formula	space group	case	theory	calculated E$_{g}$ [eV]	measured
cadmium mercury telluride CdHgTe$_{2}$	P3m1, #156	(11-20) facet, 9.4-Å-thick slab	PBE	1.14	-
SnSiGe$_{2}$O$_{8}$	C2, #5	-	HSE06@PBE	4.86	-
monoclinic Ge3SSeTe(010) slab	Cm	thickness t = 4.0 Å	HSE06@PBE	1.52	-
Fe-Co-Ni compound FeCoNi	P2/m, #10	-	PBE	0.00	-
argutite (GeO$_{2}$)	-	-	LDA	1.73	band gap 4.6 eV (rutile, single crystal, spectroscopic ellipsometry)
Mo3Ru3Co	R3m	(11-20) surface, 5.4 Å film	PBEsol	0.00	-
potassium lanthanum titanium oxide KLaTi$_{2}$O$_{6}$	I-42m, #121	(100) facet, 5.5-Å-thick slab	PBE	3.01	-
Te$_{2}$GeO$_{6}$	P2$_{1}$/c, #14	-	revPBE+D3(BJ)	3.69	-
indium gallium phosphide In$_{2}$GaP$_{3}$	Cm, #8	-	WC	0.72	-
ZrTaWMoAl$_{12}$	Pmm2, #25	-	PBE	0.00	-
indium telluride InTe	P-6m2, #187	atomically thin sheet, 1-layer-thick film	PBE+D3(BJ)	1.62	InTe (P63/mmc): band gap 1.8 eV (film, 2 layers, scanning tunnelling spectroscopy)
copper indium telluride CuInTe$_{2}$	P-4m2, #115	-	optB88-vdW+U	0.00	CuInTe2 (I-42d): band gap 0.95 eV